## NiAs-type titanium(II) sulfide, -0.8% [0001] uniaxial strain
PBEsol results
volume: 14.3 Å³ per atom
observed: unstrained TiS (P63/mmc): volume = 15.18 Å³/atom (diffraction)

## InGaAl2Sb4 [P-4m2], +1% uniaxial strain along [110]
PBE results
lattice constant a: 4.490 Å
lattice constant c: 12.60 Å
density: 4.744 g/cm³
mean distance to the nearest neighbour: 2.726 Å
shortest distance from Ga to its first shell of neighbours: 2.715 Å
longest distance from Ga to its first shell of neighbours: 2.715 Å

## ordered Zr0.5Ti0.5Ge [Pmmn, no. 59]
SCAN results
density of states within about 0.2 eV of the Fermi level: 0.375 states/eV per atom

## ordered GaTe0.25Se0.75 [P3m1, no. 156], +2.4% [11-20] uniaxial strain
r2SCAN+rVV10 results
remark: without LO-TO splitting
highest zone-center phonon frequency: 302 cm⁻¹